Calculated properties

1. CoFeGa (I4mm, no. 107): MACE-MPA-0 (machine-learned potential) atomic volume 12 Å3/atom
2. Rh2O3(II)-type Fe₂O₃: DFT-PBEsol (remark: doubtful) atomic volume 8 Å3/atom; vs lab value: Fe2O3 (R-3c): volume = 10.09 Å³/atom (diffraction)
3. Al₁₈Ni₃Ta₂Ti (C2, no. 5): DFT-HSE06 atomic volume 15 Å3/atom
4. Be2Hg8Se6Te3S (C2): DFT-r2SCAN atomic volume 28 Å3/atom
5. Mg₄SeTe₇Zn₄ (Pmm2, no. 25): optPBE-vdW atomic volume 31 Å3/atom
6. Hf2As (P-62m): PET-OMAD-S (machine-learned potential) atomic volume 19 Å3/atom
7. Ag₇Au₄In₄Ni (P4̄3m, no. 215): DFT-PBEsol atomic volume 17 Å3/atom
8. AuSnSr (P6̄m2, no. 187): r²SCAN+SOC atomic volume 27 Å3/atom; vs lab value: AuSnSr (Pnma): volume = 25.91 Å³/atom (diffraction)
9. AuNbRh (I4mm, no. 107): PET-MAD-S 1.6 (machine-learned potential) atomic volume 16 Å3/atom
10. Fe₃Ni (R3̄m, no. 166): MEAM (force field) atomic volume 12 Å3/atom
11. B₃Nb₂V₂ (C2/m, no. 12): DFT-r2SCAN atomic volume 12 Å3/atom
12. AgAu₃La₄Si₄ (Imm2, no. 44): DFT-PBEsol atomic volume 23 Å3/atom
13. BiCl₆CsPb (P312, no. 149): PET-OMat-S (machine-learned potential) atomic volume 41 Å3/atom
14. AsP₂Se₆Tl (P2₁, no. 4): MACE-MPA-0 (machine-learned potential) atomic volume 31 Å3/atom
15. HfMgPt₂Sb₂ (I4̄2d, no. 122): DFT-PBEsol atomic volume 21 Å3/atom
16. Al₂GaIn₂N₇Sc₂ (Cm, no. 8): PET-MAD-S 1.6+D3(BJ) (machine-learned potential) atomic volume 10 Å3/atom
17. Cu₄Ni₂Sc (I4/mmm, no. 139): DFT-PBEsol atomic volume 12 Å3/atom
18. Cd₂Hf₃MgN₆ (P31m, no. 157): SevenNet-l3i5 (machine-learned potential) atomic volume 13 Å3/atom
19. AgCd₂GaS₄ (I4̄2m, no. 121): PET-OMAD-S (machine-learned potential) atomic volume 23 Å3/atom; vs lab value: AgCd2GaS4 (Pmn21): volume = 23.30 Å³/atom (293 K, diffraction)
20. Al₃GaInSb₅ (Imm2, no. 44): DFT-HSE06 atomic volume 30 Å3/atom
21. BiNbO₄ (I4₁/a, no. 88): MACE-MPA-0 (machine-learned potential) atomic volume 14 Å3/atom; vs lab value: BiNbO4 (P-1): volume = 13.55 Å³/atom (diffraction)
22. Al₃MoSc₂Ti₂ (F222, no. 22): DFT-HSE06 atomic volume 17 Å3/atom
23. C₂O₆RbSm (C2/c, no. 15): PET-OMat-S (machine-learned potential) atomic volume 15 Å3/atom
24. C₃HfN₂Y₄ (Cm, no. 8): PET-OMat-S (machine-learned potential) atomic volume 15 Å3/atom